Calculated properties

WC run on tetragonal AlCu (P4/mmm, no. 123), cell parameters taken from CuNi finished: density of states within about 0.2 eV of the Fermi energy = 0.307 states/eV per atom
SevenNet-l3i5 (machine-learned potential) run on hexagonal HfSeTe (P6̄m2, no. 187) (remark: doubtful: it includes the strain energy of another functional's geometry) finished: formation energy from the elements = -0.96 eV atom⁻¹
hybrid DFT (HSE06) run on spinel CdY₂S₄ (Fd3̄m, no. 227) finished: calculated VBM–CBM gap = 2.10 eV
DFT (PBE) run on chalcopyrite magnesium silicon nitride (I4̄2d, no. 122) finished: orientationally averaged effective hole mass (harmonic average) = 1.458 mₑ
DFT-LDA run on monoclinic RuCoSi₂ (P2₁, no. 4) finished: magnetic moment per atom = 0.00 μ_B/atom
DFT (PBEsol) run on monoclinic copper(I) tetrathiophosphate (Pm, no. 6) finished: density of states within about 0.4 eV of the Fermi energy = 0.405 states/eV per atom, total energy with respect to the Pmn21-ordered phase = 111.6 meV atom⁻¹
DFT (PBEsol) run on tetragonal ordered Na₀.₅Li₀.₅CuSe (P4mm, no. 99), uniaxial ε_[001] = +3%, ε_⊥ = 0 (remark: without LO-TO splitting) finished: highest phonon wavenumber at q = 0 (without LO–TO splitting) = 224 1/cm
DFT (PBE) run on platinum(IV) selenide, 2D slab, cell parameters taken from HfSe₂ finished: orientationally averaged effective hole mass (harmonic average) = 0.815 mₑ
DFT (PBEsol) run on hexagonal HfTaN₂ (P6̄m2, no. 187) finished: calculated VBM–CBM gap = 0.00 eV
DFT (PBEsol) run on InAgBr2 (R3m) finished: average volume per atom = 35.3 Å³ per atom
PET-OMAD-S (machine-learned potential) run on hexagonal hafnium(IV) sulfide (P6₃mc, no. 186) (remark: doubtful: it includes the strain energy of another functional's geometry) finished: formation energy from the elements = -1.60 eV atom⁻¹
GFN1-xTB (tight binding) run on ZrSnPt2S8 (C2/m) (remark: without LO-TO splitting) finished: highest phonon wavenumber at q = 0 (without LO–TO splitting) = 367 1/cm
DFT (PBEsol) run on tetragonal Cd₂MgS₃ (I4̄m2, no. 119), cell parameters taken from Cd₂MgSe₃ finished: minimum optical phonon frequency ω_min at the Γ point (imaginary modes negative) = 57.06 1/cm
hybrid DFT (HSE06) run on monoclinic iron thiophosphate (C2/m, no. 12), (001)-plane biaxial strain: +1.2% (remark: not the ground state) finished: magnetic moment per atom = 0.00 μ_B/atom
PET-OMAD-S (machine-learned potential) run on ZnGeN2 (R3m), -1.6% biaxial strain in the (0001) plane finished: average volume per atom = 11.2 Å³ per atom [experiment: unstrained ZnGeN2 (Pna21): volume 11.40 Å³/atom (diffraction)]
WC run on macedonite (lead titanium oxide), (110) biaxial strain, ε_∥ = +3%, ε_⊥ = 0 finished: calculated lowest direct band-gap energy E_dir = 2.356 eV
DFT (PBEsol) run on VNbO4 (I-4m2), no spin finished: average volume per atom = 10.8 Å³ per atom
DFT (PBE) run on trigonal BAlPSb (P3m1, no. 156) finished: average volume per atom = 19.8 Å³ per atom
DFT (PBE) run on tetragonal PbBaZr₂O₆ (P4/mmm, no. 123), uniaxially strained by +1% along [100] finished: strain energy per atom = 1.154 meV atom⁻¹, σ_uniaxial (tensile > 0) = 2.487 GPa
DFT (PBE) run on TiFePtNi (Pmmm) finished: density of states within about 0.2 eV of the Fermi energy = 0.473 states/eV per atom, Fermi-surface average of v_F = 3.159 10⁵ m/s, spin polarisation of the electronic states near the Fermi level = -83.72 %, maximum spin magnetic moment on a single atom = 2.211 Bohr magnetons
PET-OMAD-S (machine-learned potential) run on tetragonal AuZr₂ (I4/mmm, no. 139) finished: formation energy from the elements = -0.43 eV atom⁻¹
DFT (PBE) run on monoclinic Pt₃Pd₅Ge₈ (Pm, no. 6) finished: average volume per atom = 16.7 Å³ per atom
DFT (PBE) run on tetragonal CdCoO₂ (P4̄m2, no. 115), uniaxial ε_[110] = +1%, ε_⊥ = 0 finished: maximum spin magnetic moment on a single atom = 2.527 Bohr magnetons
DFT-LDA run on hexagonal CsBa₂PI₂ (P6̄m2, no. 187), shear strain of +1.12% between the [0001] and [112̄0] directions finished: minimum optical phonon frequency ω_min at the Γ point (imaginary modes negative) = 38.51 1/cm
vdW-DF run on rutile TiO2 (P42/mnm), +5.4% shear strain between [110] and [001] (remark: doubtful) finished: m_e* = 0.91 mₑ [experiment: unstrained TiO2 (anatase, I41/amd): electron mass 1 m_e (smallest effective mass, slightly oxygen-deficient)]
MACE-MPA-0 (machine-learned potential) run on monoclinic ordered ScAl₀.₅Ga₀.₅O₃ (Cm, no. 8), 8 GPa finished: average volume per atom = 10.8 Å³ per atom
DFT (PBEsol) run on TlBiS2 (P63/mmc) finished: average volume per atom = 26.1 Å³ per atom [experiment: TlBiS2 (R-3m): volume 26.59 Å³/atom (295 K, diffraction)]
WC run on trigonal ordered HgS₀.₅Te₀.₅ (P3m1, no. 156), (0001)-plane biaxial strain: +0.5% finished: average volume per atom = 30.2 Å³ per atom
HSE06+D3(BJ)-ATM run on tetragonal ordered Sn₀.₅Si₀.₅O₂ (I4₁md, no. 109) finished: calculated VBM–CBM gap = 4.31 eV
DFT-LDA run on Pt2GeSi (Pmc21), +0.75% uniaxial strain along [010] finished: first-shell Si bond distance (max.) = 2.935 angstrom, avg. transverse strain ε_T = -0.256 %
DFT (PBEsol) run on orthorhombic ordered PdIn₀.₅Al₁.₅ (Fmm2, no. 42), (100)-plane biaxial strain: +1% finished: first-shell Pd bond distance (max.) = 2.779 angstrom, lattice strain Δd/d_0 of the (100) planes = -0.961 %
PET-MAD-S 1.6 (machine-learned potential) run on cubic ruthenium monoaluminide (P2₁3, no. 198) finished: G_VRH = 82.09 GPa, modulus of elasticity (Hill average) = 214.7 GPa, second-order elastic constant C11 = 298.1 GPa, second-order elastic constant C12 = 130.2 GPa, second-order elastic constant C44 = 80.89 GPa, ν (Hill average) = 0.308 [experiment: RuAl (Pm-3m): shear modulus 106 GPa (polycrystal, experimental column of Table 8), Young's modulus 271 GPa (polycrystal, experimental column of Table 8), Poisson's ratio 0.28 (polycrystal, experimental column of Table 8)]